Simulation summary

According to r2SCAN, ZnLuAlTe4 in I-4 has an E_form of -0.8 eV atom⁻¹.

At the SevenNet-0 (machine-learned potential) level, ordered HgSe0.5S0.5 in P-4m2, No. 115 shows an atomic volume of 29 Å³/atom.

As measured, unstrained TaNi3 (Pmmn) has a volume of 12.34 Å³/atom (diffraction). At the PET-OMAD-S (machine-learned potential) level, TaNi3 in Pmmn, No. 59 (-1% biaxial strain in the (001) plane) shows an atomic volume of 12 Å³/atom.

At the GFN1-xTB (tight binding) level, Al6As5Sb in P3m1, No. 156 shows an atomic volume of 22 Å³/atom.

According to PBEsol, Ti4NbCo5 in P4/mmm, No. 123 (remark: doubtful) has a DOS within ~0.2 eV of E_F of 1.145 states/eV per atom, a spin polarisation near the Fermi level of 0.96 % and a maximum local spin moment of 0.604 μ_B.

According to B3PW91, BaSrAg2P2 in P-3m1, No. 164 has a calculated VBM–CBM gap of 1.2 eV.

At the TASK level, ordered Sn1.5Si1.5N4 in Pm, No. 6 shows a calculated VBM–CBM gap of 2.6 eV.

At the BLYP level, Ti4NiGaN2 in P-6m2, No. 187 (remark: doubtful: it includes the strain energy of another functional's geometry) shows an E_form of -1.1 eV atom⁻¹.

At the rVV10 level, Ta4NbSe10 in Cm shows a DOS within ~0.4 eV of E_F of 0.656 states/eV per atom.

At the r²SCAN-L level, AgSnBi2Te4 in P2/m, No. 10 (at 8 GPa) shows an atomic volume of 28 Å³/atom.

According to HSE06+D3, C4H4N6O5 in P21/c, No. 14 has a conduction-band effective mass of 2.04 mₑ.

At the PBEsol level, Cd2ScPd3 in P4/mmm, No. 123 shows a lowest zone-center optical phonon frequency (negative if imaginary) of 86.01 cm-1.

According to mBEEF, Ca2FeRu3Si2P2 in Cm (remark: doubtful: it includes the strain energy of another functional's geometry) has an energy difference ΔE with respect to the C2 ordered configuration of -2.165 meV atom⁻¹.

At the MACE-MPA-0 (machine-learned potential) level, LaScAl2O6 in P-3m1, No. 164 shows an atomic volume of 12 Å³/atom.

According to r2SCAN, zinc silicate-V in Imma, No. 74 (+1.5% biaxial strain in the (001) plane) has an elastic strain energy of 3.639 meV atom⁻¹ and a direction-averaged in-plane stress σ_ip (positive for tension) of 3.869 GPa.

According to PET-OMat-S (machine-learned potential), BaSrMnVO6 in F-43m, No. 216 (remark: without LO-TO splitting) has a highest-frequency Γ mode without LO–TO splitting of 659 cm-1.

At the rVV10 level, C12H4P2Se2 in P-1, No. 2 shows an atomic volume of 14 Å³/atom.

According to r2SCAN, Ti3TaAl2N2 in P3m1, No. 156 has a DOS within ~0.4 eV of E_F of 0.404 states/eV per atom.

At the PBEsol level, Ba4Ta2O9 in P63/m, No. 176 (+2.4% uniaxial strain along [1-100]) shows a static dielectric constant of 19.

At the rVV10 level, Hf3V2Se9Te in P3m1, No. 156 shows a net spin moment of 0.1 Bohr magnetons per atom.

According to PBEsol, ZrSi2O6 in C2, No. 5 has an atomic volume of 16 Å³/atom.

According to r²SCAN+rVV10, Hf4Ni4BiSb3 in P21/m, No. 11 has a DOS within ~0.4 eV of E_F of 0.554 states/eV per atom and an energy difference ΔE with respect to the Fmm2 ordered configuration of -0.537 meV atom⁻¹.

At the r2SCAN level, Ni5Cu4In2Sb in P3m1, No. 156 shows an atomic volume of 13 Å³/atom.

At the r²SCAN-L level, Mn2C in Pnnm, No. 58 shows a calculated VBM–CBM gap of 0.0 eV.